DFT results

Crystal & Space group & experimental value & Functional & Remark & Result \\
\hline
orthorhombic Ca$_{2}$MoO$_{4}$ & Pbca, no. 61 & - & r2SCAN+U & - & elastic shear modulus 58 GPa; modulus of elasticity in tension 154 GPa \\
orthorhombic Cs$_{2}$NaInBi$_{2}$ & Ibam, no. 72 & - & HSEsol & - & calculated min. direct gap 0.84 eV; calculated band gap with SOC 0.16 eV; density 5.67 g/cm³ \\
(103)-oriented tetragonal Zr$_{2}$TiO$_{6}$ surface & I4$_{1}$/amd, no. 141 & - & DFT (r2SCAN) & - & surface energy per unit area 0.9 J/m2 \\
tetragonal Ca$_{5}$Ni$_{16}$H$_{19}$ & P4/mmm, no. 123 & - & DFT (r2SCAN) & - & elastic shear modulus 70 GPa; modulus of elasticity in tension 178 GPa \\
Na3Cu3O4 & P-1 & - & r2SCAN+U & - & bulk modulus 66 GPa \\
tetragonal PdAgGa$_{2}$ & P4/mmm, no. 123 & - & DFT (r2SCAN) & - & density 9.36 g/cm³; E$_{compound}$ − E$_{competing}$ phases 126 meV/atom; energy of cohesion 3.38 eV per atom; density of states at the Fermi energy 0.29 per eV per atom \\
triclinic Ca$_{3}$Fe$_{3}$As$_{5}$P & P$\bar{1}$, no. 2 & - & DFT (r2SCAN) & - & ΔE$_{f}$ -0.8 eV per atom \\
monoclinic Ag$_{2}$CdGeO$_{4}$ & C2/c, no. 15 & - & DFT (r2SCAN) & - & volume 13 A^3/atom \\
tetragonal Ba$_{4}$Ti$_{3}$TaO$_{12}$ & P4/mmm, no. 123 & - & DFT (r2SCAN) & - & volume 13 A^3/atom \\
trigonal bismuth monobromide & P$\bar{3}$m1, no. 164 & BiBr (C2/m): volume 33.90 Å³/atom (diffraction) & optB86b-vdW & - & volume 46 A^3/atom \\
(100)-oriented tetragonal HfNbMn$_{4}$Al$_{2}$ surface & P4/mmm, no. 123 & - & DFT (r2SCAN) & - & surface energy per unit area 1.8 J/m2 \\
monoclinic arsenic monosulfide & C2/m, no. 12 & - & r2SCAN+rVV10 & - & net magnetization 0.0 Bohr magnetons per atom \\
tetragonal Ca$_{4}$P$_{2}$Te & I$\bar{4}$2d, no. 122 & - & r2SCAN+rVV10 & - & ΔE$_{f}$ -1.5 eV per atom \\
CrVTe4 & P21/c & - & r2SCAN+rVV10 & - & ΔE$_{f}$ -0.4 eV per atom \\
triclinic Au$_{5}$SbS$_{4}$ & P$\bar{1}$, no. 2 & - & r2SCAN+rVV10 & - & volume 26 A^3/atom \\
monoclinic MnCoGe$_{2}$ & P2$_{1}$/m, no. 11 & - & DFT (r2SCAN) & - & volume 15 A^3/atom \\
trigonal calcium magnesium nitride & P$\bar{3}$m1, no. 164 & - & the RPA on formation and cohesion (on r2SCAN's orbitals) & - & formation energy in the random phase approximation -0.95 eV per atom; RPA atomization energy per atom 3.72 eV per atom \\
monoclinic Ag$_{3}$Ge$_{2}$ & C2/m, no. 12 & - & DFT (r2SCAN) & - & ΔE$_{f}$ 0.1 eV per atom \\
GdTi4Fe5 & P4/m & - & DFT (r2SCAN) & - & maximum local moment m$_{max}$ 7.40 μB; μ_0M_s 0.20 T; magnitude of the spin polarization at the Fermi level 42 % \\
triclinic CuCoIn$_{2}$Se$_{5}$ & P1, no. 1 & - & r2SCAN+rVV10 & - & maximum local moment m$_{max}$ 0.79 μB; magnitude of the spin polarization at the Fermi level 17 %; energy by which FM order is favored over the best competing order 12 meV per magnetic atom \\
TiTaMn2 & Fm-3m & - & DFT-PBEsol & the magnetic order is undecided & net magnetization 0.1 Bohr magnetons per atom \\
Tl2Cu4Co2S5 & I4/mmm & - & DFT (r2SCAN) & - & density 6.67 g/cm³; energy of cohesion 3.71 eV per atom; density of states at the Fermi energy 0.221 per eV per atom \\
(100)-oriented orthorhombic K$_{2}$MgPb surface & Cmcm, no. 63 & - & DFT (r2SCAN) & - & ionisation energy 2.2 eV \\
trigonal NiNb$_{6}$S$_{8}$ & P$\bar{3}$, no. 147 & - & r2SCAN+rVV10 & - & volume 18 A^3/atom \\
CoO$_{7}$Sr$_{3}$Ta & I4mm, tetragonal & - & r2SCAN+U & - & bulk modulus 134 GPa \\
Sr3ScInSb4 & P212121 & - & DFT (r2SCAN) & - & density 4.78 g/cm³; E$_{compound}$ − E$_{competing}$ phases 51 meV/atom; energy of cohesion 3.48 eV per atom \\
tetragonal Tb$_{3}$FeCr$_{2}$Te$_{4}$ & P4mm, no. 99 & - & DFT (r2SCAN) & - & volume 24 A^3/atom \\
InMoO3 & C2/m & - & DFT (r2SCAN) & - & net magnetization 0.0 Bohr magnetons per atom \\
LiPdAg4 & C2/m & - & DFT (r2SCAN) & - & density 9.27 g/cm³; E$_{compound}$ − E$_{competing}$ phases 7 meV/atom; energy of cohesion 3.00 eV per atom; density of states at the Fermi energy 0.24 per eV per atom \\
GeF4 & I-43m & volume 16.50 Å³/atom (diffraction) & DFT (r2SCAN) & - & volume 16 A^3/atom \\
Si2Bi2Se & Cm & - & r2SCAN+rVV10 & - & net magnetization 0.0 Bohr magnetons per atom \\
Ge & I-42d & Ge (Fd-3m): volume 22.64 Å³/atom (298 K, diffraction) & DFT (r2SCAN) & - & volume 21 A^3/atom \\